Crystal & Symmetry & Method & Result & measured \\
\hline
Sr3Al2O6 & P21 & r2SCAN+rVV10 & compression modulus 78 GPa & - \\
YbMn₂Sb₂ & P3̄m1 & r²SCAN & maximum local magnetic moment 4.20 Bohr magnetons; volume magnetization μ0M 0.00 T; absolute spin polarisation at the Fermi level 0.00 %; lowest energy among non-FM spin configurations, referenced to FM -218 meV per magnetic atom & ordered moment 3.6 μB (trigonal CaAl2Si2-type, for Mn, neutron diffraction) \\
HfIrCu & Cmcm & r²SCAN & volume 16 Å^3/atom & - \\
Pb₂GeTe₃ & P3m1 & HSE06 & calculated electronic band gap 1.0 eV & - \\
Ba₁₆Cu₁₅InO₂₄ & Cm & r2SCANh & volume 21 Å^3/atom & - \\
MnPS3 & C2/m & r2SCAN+rVV10 & magnetization M 0.0 μB/atom & - \\
Mg2SeS & P3m1 & r2SCAN+rVV10 & compression modulus 55 GPa & - \\
X2-Sc2SiO5 & C2/c & r²SCAN & static k value 13 & - \\